Computed values

β-AlNi by EAM (force field) => elastic tensor component C11 114.1 GPa, elastic tensor component C12 95.90 GPa, elastic tensor component C13 95.31 GPa, elastic tensor component C33 75.04 GPa, elastic tensor component C44 64.42 GPa [experimental value: C11 = 212 GPa (B2, single crystal, 298 K), C12 = 137 GPa, C44 = 112.1 GPa (B2)]
Mn2Ca3O8 (space group No. 166) by PET-OMat-S (machine-learned potential) => elastic tensor component C11 110.2 GPa, elastic tensor component C12 65.88 GPa, elastic tensor component C13 74.63 GPa, elastic tensor component C33 206.1 GPa, elastic tensor component C44 -17.72 GPa
Na6CSe (space group No. 187) by PET-MAD-S 1.6 (machine-learned potential) => elastic tensor component C11 11.80 GPa, elastic tensor component C12 47.91 GPa, elastic tensor component C13 8.45 GPa, elastic tensor component C33 40.92 GPa, elastic tensor component C44 2.01 GPa
InSbSe2Te (space group R3m) by optB88-vdW => elastic tensor component C11 56.67 GPa, elastic tensor component C12 43.14 GPa, elastic tensor component C13 19.72 GPa, elastic tensor component C33 34.99 GPa, elastic tensor component C44 2.68 GPa
V2Ta2C3Si (space group No. 160) by PET-OMAD-S (machine-learned potential) => elastic tensor component C11 361.8 GPa, elastic tensor component C12 174.1 GPa, elastic tensor component C13 164.8 GPa, elastic tensor component C33 398.8 GPa, elastic tensor component C44 -52.48 GPa
ZnPtCd2 (space group No. 123) by SevenNet-l3i5 (machine-learned potential) => elastic tensor component C11 95.49 GPa, elastic tensor component C12 105.6 GPa, elastic tensor component C13 94.48 GPa, elastic tensor component C33 167.1 GPa, elastic tensor component C44 25.84 GPa
AgKO (space group No. 216) by MACE-MPA-0 (machine-learned potential) (remark: doubtful: the cell is unstable against strain in DFT) => elastic tensor component C11 92.44 GPa, elastic tensor component C12 17.63 GPa, elastic tensor component C44 -35.36 GPa
KAg2PS4 (space group I-42m) by LDA => elastic tensor component C11 92.77 GPa, elastic tensor component C12 65.10 GPa, elastic tensor component C13 43.48 GPa, elastic tensor component C33 43.11 GPa, elastic tensor component C44 -13.69 GPa
Cu2Mg3P2S (space group No. 123) by PET-OMAD-S (machine-learned potential) => elastic tensor component C11 145.4 GPa, elastic tensor component C12 49.73 GPa, elastic tensor component C13 55.56 GPa, elastic tensor component C33 130.4 GPa, elastic tensor component C44 -1.23 GPa
HfC (space group No. 225), at the lattice parameters of NbC by PBE (remark: doubtful) => elastic tensor component C11 785.8 GPa [experimental value: unstrained HfC (B1 NaCl, Fm-3m): C11 = 500 GPa (298 K)]
cubic Ag2O by PET-OMAD-S (machine-learned potential) => elastic tensor component C11 79.62 GPa, elastic tensor component C12 86.72 GPa, elastic tensor component C44 -2.70 GPa
NbHf3S8 (space group No. 121) by SevenNet-l3i5 (machine-learned potential) => elastic tensor component C11 89.33 GPa, elastic tensor component C12 161.0 GPa, elastic tensor component C13 58.94 GPa, elastic tensor component C33 150.7 GPa, elastic tensor component C44 -31.23 GPa
Sn2Hg (space group No. 225) by PBEsol => elastic tensor component C11 62.11 GPa, elastic tensor component C12 48.95 GPa, elastic tensor component C44 -7.15 GPa
body-centered cubic V by PBEsol (remark: doubtful) => elastic tensor component C11 295.5 GPa, elastic tensor component C12 150.6 GPa, Voigt-Reuss-Hill Poisson ratio ν_VRH 0.411, polycrystalline longitudinal sound velocity 6.171 km s⁻¹ [experimental value: C11 = 228.7 GPa (cubic, single crystal, 300 K), C12 = 120.17 GPa (single crystal, 300 K, adiabatic), Poisson's ratio = 0.36 (commercial-purity metal), longitudinal speed of sound = 6 km/s (polycrystal, 293 K)]
Pb2HgSe3 (space group P-3m1) by r2SCAN (remark: doubtful: the cell is unstable against strain in DFT) => elastic tensor component C11 62.56 GPa, elastic tensor component C12 65.35 GPa, elastic tensor component C13 44.81 GPa, elastic tensor component C33 77.50 GPa, elastic tensor component C44 -12.39 GPa
PtSe2 (space group No. 164), at the lattice parameters of HfSe2 by PBE+D3(BJ) => elastic tensor component C11 121.5 GPa, elastic tensor component C12 34.63 GPa, elastic tensor component C13 2.07 GPa, elastic tensor component C33 -3.21 GPa, elastic tensor component C44 2.05 GPa [experimental value: PtSe2 (layered, P-3m1): C33 = 31.8 GPa (film, low-frequency Raman and coherent phonon spectroscopy)]
Mn2AlAs3 (space group P-6m2) by PET-OMat-S (machine-learned potential) => elastic tensor component C11 94.54 GPa, elastic tensor component C12 40.13 GPa, elastic tensor component C13 61.99 GPa, elastic tensor component C33 93.16 GPa, elastic tensor component C44 -18.93 GPa
BaInF3 (space group No. 221) by SevenNet-0 (machine-learned potential) => elastic tensor component C11 52.27 GPa, elastic tensor component C12 25.00 GPa, elastic tensor component C44 -2.70 GPa
NbNa3S4 (space group No. 217) by PET-OMat-S (machine-learned potential) => elastic tensor component C11 40.72 GPa, elastic tensor component C12 12.40 GPa, elastic tensor component C44 -7.86 GPa
CeOS (space group No. 216) by r²SCAN+D3(BJ) (remark: doubtful: the cell is unstable against strain in DFT) => elastic tensor component C11 194.2 GPa, elastic tensor component C12 70.03 GPa, elastic tensor component C44 -183.3 GPa
body-centered cubic Ru by PBE (remark: doubtful: the cell is unstable against strain in DFT) => elastic tensor component C11 54.95 GPa, elastic tensor component C12 395.8 GPa, elastic tensor component C44 180.1 GPa
ZrBaS3 (space group No. 194) by PBE (remark: doubtful: the cell is unstable against strain in DFT) => elastic tensor component C11 72.80 GPa, elastic tensor component C12 28.18 GPa, elastic tensor component C13 11.40 GPa, elastic tensor component C33 112.2 GPa, elastic tensor component C44 -13.54 GPa
bcc Ag by GFN1-xTB (tight binding) => elastic tensor component C11 98.70 GPa, elastic tensor component C12 115.6 GPa, elastic tensor component C44 45.34 GPa
InBAlN3 (space group No. 156) by PET-MAD-S 1.6 (machine-learned potential) => elastic tensor component C11 -66.94 GPa, elastic tensor component C12 469.5 GPa, elastic tensor component C13 120.9 GPa, elastic tensor component C33 499.4 GPa, elastic tensor component C44 49.70 GPa